Calculated properties

compound, symmetry, case, measured, method, remark, electron effective mass [electron masses]
indium aluminum phosphide (In2AlP3), P3m1, -0.8% uniaxial strain along [0001], -, GLLB-SC, -, 0.13
WMo3S3Se5, P3m1, +1.5% shear strain between [0001] and [1-100], -, DFT (r2SCAN), -, 0.60
YScGaN3, P3m1, -, -, DFT-PBE, -, 0.36
magnesium tin oxide (Mg5Sn2O7), C2/m, -, -, DFT (r2SCAN), -, 0.39
strontium zirconium tin oxide (Sr2ZrSnO6), C2/m, -0.75% biaxial strain in the (001) plane, -, DFT-PBE, -, 0.49
ZrOS, P213, -, -, revPBE, -, 0.97
In2GaAlS6, P-6m2, at 1.5 GPa, -, LAK, -, 0.22
AlB7N8, Cmm2, -3% uniaxial strain along [001], -, PBE+D3(BJ), -, 0.71
zinc-blende AlAs, -, at 3 GPa, "AlAs (F-43m) at ambient pressure: electron mass 0.71 m_e (density-of-states, X minimum)", DFT (LDA), -, 0.31
CuTaS3, Pnma, +2% biaxial strain in the (001) plane, -, DFT-PBEsol, -, 1.05
ordered CdSn0.5Si0.5O3, R3, on the lattice of Mg2SnSiO6, -, r2SCAN+D3(BJ), -, 0.31
ordered Zn0.5Cd0.5S0.5Se0.5, R3m, -, -, DFT (LDA), -, 0.10
ordered Cd0.5Zn0.5SnO3, R3, +1.2% shear strain between [0001] and [11-20], -, DFT-PBE, -, 0.16
strontium hafnium lead oxide (Sr2HfPbO6), Pmm2, -, -, DFT-PBEsol, -, 0.26
barium manganese hafnium oxide (BaMn2HfO6), R3, -, -, DFT-PBE, -, 2.70
strontium magnesium platinum oxide (Sr3MgPtO6), R-3c, +0.8% uniaxial strain along [1-100], -, DFT (LDA), doubtful, 3.72
H2CdGeO4, Pm, -, -, DFT-PBEsol, -, 0.25
chalcopyrite CdSiAs2, I-42d, -, -, mBJ, -, 0.11
In3TeSeS, Cm, at 4.5 GPa, -, r2SCAN+D3(BJ), -, 0.15
ordered Mg0.5Zn0.5SiO3, C2/c, +2.25% shear strain between [100] and [010], -, DFT-PBEsol, -, 0.45
barium gallium tantalum oxide (Ba4GaTaO8), C2/m, +3.6% uniaxial strain along [100], -, RPBE, doubtful, 1.59
ordered Sc0.5Al0.5N, R-3m, -, -, DFT-PBE, -, 0.34
lead molybdenum oxide (Pb2MoO5), C2/m, -1% uniaxial strain along [010], -, DFT (r2SCAN), -, 1.02
lonsdaleite Si, -, +2.4% uniaxial strain along [0001], unstrained Si (Fd-3m): electron mass 0.26 mₑ (a conductivity mass), DFT (r2SCAN), doubtful, 0.27